Calculated properties

- Ba1 Bi1 Br1 Ca1 [R-3m]: PET-MAD-S 1.6 (machine-learned potential) Hill-averaged shear modulus G_H 13.59 GPa, polycrystalline Young's modulus (Hill) 34.90 GPa, single-crystal elastic constant C11 44.00 GPa, single-crystal elastic constant C12 22.29 GPa, single-crystal elastic constant C13 18.50 GPa, single-crystal elastic constant C33 37.61 GPa
- ordered Hg₀.₂Zn₀.₈S₀.₈Te₀.₂ [R3m]: Stillinger-Weber (force field) Hill-averaged shear modulus G_H 33.40 GPa, polycrystalline Young's modulus (Hill) 90.06 GPa, single-crystal elastic constant C11 167.6 GPa, single-crystal elastic constant C12 86.24 GPa, single-crystal elastic constant C13 66.63 GPa, single-crystal elastic constant C33 129.1 GPa
- Cu2 Hf1 Y1 [P4/mmm]: SevenNet-0 (machine-learned potential) Hill-averaged shear modulus G_H 27.23 GPa, polycrystalline Young's modulus (Hill) 74.45 GPa, single-crystal elastic constant C11 125.2 GPa, single-crystal elastic constant C12 86.05 GPa, single-crystal elastic constant C13 78.85 GPa, single-crystal elastic constant C33 107.3 GPa
- ordered Zr₀.₅Ti₀.₅Si [P2₁/m]: PET-OMat-S (machine-learned potential) Hill-averaged shear modulus G_H 88.54 GPa, polycrystalline Young's modulus (Hill) 219.6 GPa, Poisson's ratio (Voigt–Reuss–Hill average) 0.240, polycrystalline longitudinal sound velocity 7.244 km/s, aggregate shear-wave velocity V_S 4.237 km/s, Debye temperature derived from elastic moduli 550.2 K
- ordered MgS₀.₅Se₀.₂₅Te₀.₂₅ [I-42m]: DFT (PBEsol) Hill-averaged shear modulus G_H 15.17 GPa, polycrystalline Young's modulus (Hill) 41.21 GPa, single-crystal elastic constant C11 62.02 GPa, single-crystal elastic constant C12 42.77 GPa, single-crystal elastic constant C13 42.92 GPa
- Au1 Cu1 Ge2 Sc2 [P3m1]: PET-OMAD-S (machine-learned potential) Hill-averaged shear modulus G_H 58.43 GPa, polycrystalline Young's modulus (Hill) 148.6 GPa, single-crystal elastic constant C11 198.6 GPa, single-crystal elastic constant C12 104.5 GPa, single-crystal elastic constant C13 53.47 GPa, single-crystal elastic constant C33 169.4 GPa
- Al2 As2 Ga1 In3 P4 [Cm]: SevenNet-l3i5+D3(BJ) (machine-learned potential) Hill-averaged shear modulus G_H 33.28 GPa, polycrystalline Young's modulus (Hill) 85.32 GPa, highest phonon frequency at q = 0 for the cell used in the calculation 415.0 cm^-1, ΔE_mix vs. Cm Ga₂AlP₂As and Cm In₂AlP₂As -7.018 meV atom⁻¹, Poisson's ratio (Voigt–Reuss–Hill average) 0.282, theoretical Vickers hardness (H_v, empirical model) 5.026 GPa
- Al2 As1 P1 Se6 Te2 [P1]: PET-OMat-S (machine-learned potential) Hill-averaged shear modulus G_H 8.32 GPa, polycrystalline Young's modulus (Hill) 20.79 GPa, Poisson's ratio (Voigt–Reuss–Hill average) 0.249, polycrystalline longitudinal sound velocity 2.465 km/s, aggregate shear-wave velocity V_S 1.425 km/s, Debye temperature derived from elastic moduli 151.5 K
- monoclinic HfO₂ [P2₁/c], pressurized to 6 GPa: DFT (PBEsol) Hill-averaged shear modulus G_H 109.7 GPa, polycrystalline Young's modulus (Hill) 276.3 GPa, Poisson's ratio (Voigt–Reuss–Hill average) 0.260, polycrystalline longitudinal sound velocity 5.622 km/s, aggregate shear-wave velocity V_S 3.204 km/s [measured: HfO2 (P21/c) at ambient pressure: shear modulus 109.2 GPa (powder, sonic resonance at room temperature); HfO2 (monoclinic, P21/c) at ambient pressure: Young's modulus 240 GPa (298 K); HfO2 (phase not stated) at ambient pressure: Poisson's ratio 0.25 (bulk value)]
- Al2 Cu1 Ti1 [P4/mmm]: EAM (force field) (remark: doubtful: it relaxed to a cell whose proportions differ from the given one's by over 8%) Hill-averaged shear modulus G_H 35.57 GPa, polycrystalline Young's modulus (Hill) 92.68 GPa, single-crystal elastic constant C11 110.8 GPa, single-crystal elastic constant C12 75.03 GPa, single-crystal elastic constant C13 59.96 GPa, single-crystal elastic constant C33 98.60 GPa
- Nb3 Re1 S8 [R3m]: rVV10 Hill-averaged shear modulus G_H 33.51 GPa, polycrystalline Young's modulus (Hill) 83.59 GPa, single-crystal elastic constant C11 192.5 GPa, single-crystal elastic constant C12 51.61 GPa, single-crystal elastic constant C13 11.80 GPa
- Mo1 Ru3 Ti4 [P4/mmm]: SevenNet-l3i5 (machine-learned potential) Hill-averaged shear modulus G_H 58.84 GPa, polycrystalline Young's modulus (Hill) 162.3 GPa, single-crystal elastic constant C11 326.2 GPa, single-crystal elastic constant C12 176.7 GPa, single-crystal elastic constant C13 175.0 GPa, single-crystal elastic constant C33 312.5 GPa
- Ca1 Hf1 O6 Sc2 [R-3]: MACE-MPA-0 (machine-learned potential) Hill-averaged shear modulus G_H 55.83 GPa, polycrystalline Young's modulus (Hill) 140.4 GPa, single-crystal elastic constant C11 264.6 GPa, single-crystal elastic constant C12 84.72 GPa, single-crystal elastic constant C13 26.74 GPa, single-crystal elastic constant C33 133.2 GPa
- As5 Ga6 In1 Sb2 [Imm2]: PET-OMat-S (machine-learned potential) Hill-averaged shear modulus G_H 30.85 GPa, polycrystalline Young's modulus (Hill) 77.32 GPa, Poisson's ratio (Voigt–Reuss–Hill average) 0.253, theoretical Vickers hardness (H_v, empirical model) 4.659 GPa, polycrystalline longitudinal sound velocity 4.242 km/s, aggregate shear-wave velocity V_S 2.439 km/s
- ordered TiPtGe₀.₅Si₀.₅ [R3m]: SevenNet-0 (machine-learned potential) Hill-averaged shear modulus G_H 20.42 GPa, polycrystalline Young's modulus (Hill) 58.59 GPa, single-crystal elastic constant C11 180.5 GPa, single-crystal elastic constant C12 136.2 GPa, single-crystal elastic constant C13 134.6 GPa, single-crystal elastic constant C33 176.2 GPa
- Ca1 Cl6 Sb1 Tl1 [P312]: PET-OMAD-S (machine-learned potential) Hill-averaged shear modulus G_H 5.37 GPa, polycrystalline Young's modulus (Hill) 14.48 GPa, single-crystal elastic constant C11 29.97 GPa, single-crystal elastic constant C12 19.18 GPa, single-crystal elastic constant C13 11.73 GPa, single-crystal elastic constant C33 14.42 GPa